{"compound": "tetragonal strontium magnesium fluoride", "space_group": "P4/nmm, #129", "method": "PBEsol", "average volume per atom [Å³/atom]": 12.9, "experiment": "SrMgF4 (P21): volume = 13.31 Å³/atom (298 K, diffraction)"}